Simulation summary

Compound, Space group, System, lab value, Theory, Remark, Result
CsKZnPb, "Ama2, No. 40", at the lattice parameters of CsKCdPb, -, DFT (PBEsol), -, bulk modulus 10 GPa
CuAgSi4Sb6, Cm, -, -, SevenNet-0 (machine-learned potential), -, formation energy 0.2 eV/atom
Rb2AuRhF6, Fm-3m, -, -, SCAN, -, calculated band gap 1.1 eV
Mo3Se4Te2, "P3m1, No. 156", under 2 GPa pressure, -, rev-vdW-DF2, -, calculated band gap 0.4 eV
C6H11NO2, "P-1, No. 2", -, "a = 5.123, b = 6.374, c = 10.931 Å (293 K, X-ray diffraction, on the paper's own axes)", r²SCAN+D3(BJ), -, lattice constant a 5.040 Å; lattice constant b 6.319 Å; lattice constant c 10.82 Å; density 1.421 g/cm³; mean distance to the nearest neighbour 1.106 Å; shortest distance from O to its first shell of neighbours 1.256 Å
Zr3N, P6322, on the lattice of Zr3O, -, r²SCAN+rVV10, "doubtful: the average over energy may be far from the value at the Fermi level itself, and can even change the other way", density of states within about 0.2 eV of the Fermi level 0.582 states/eV per atom
ordered Sc0.25Al0.5Ga0.25N, "Cmmm, No. 65", -, -, r2SCAN meta-GGA, -, mean electron effective mass 0.56 m_e
Sn2NbVO8F2, "Cm, No. 8", -, -, r2SCAN meta-GGA, -, formation energy -2.4 eV/atom
Ga2SiSe, "I-42d, No. 122", under +1.5% shear between [100] and [001], -, r2SCAN meta-GGA, -, calculated band gap 1.3 eV
L21 Ni2CuSn, -, under uniaxial strain of +2% in the [110] direction, -, r2SCAN meta-GGA, -, density 9.596 g/cm³; mean distance to the nearest neighbour 2.561 Å; shortest distance from Sn to its first shell of neighbours 2.563 Å; longest distance from Sn to its first shell of neighbours 2.567 Å; mean transverse strain -0.868 %
tetragonal AgGaS2, -, "+1.6% (100) biaxial strain, out-of-plane dimension fixed", -, SG4, -, hole mass (harmonic mean over directions) 0.406 m_e
Sr2MgAl3, "Cm, No. 8", -, "Sr2MgAl3 (P63/mmc): volume 29.69 Å³/atom (293 K, diffraction)", vdW-DF3-opt1, -, volume 26 Å³/atom
CrCl2, "Cmc2_1, No. 36", -, -, r²SCAN+D3(BJ), not the ground state, net magnetic moment 1.3 μB/atom
WFePt6, "P4/mmm, No. 123", -, -, DFT (PBEsol), -, net magnetic moment 0.0 μB/atom
Ni2Se3S, C2/m, -, -, r²SCAN+D3(BJ), -, lattice constant a 11.50 Å; lattice constant b 3.495 Å; lattice constant c 11.43 Å; density 6.230 g/cm³; mean distance to the nearest neighbour 2.330 Å; β of the conventional cell 116.3 °
AgBC4N4, "P-43m, No. 215", "ε = +1.6% along [001], all other strain components zero", -, r2SCAN meta-GGA, -, mean electron effective mass 2.53 m_e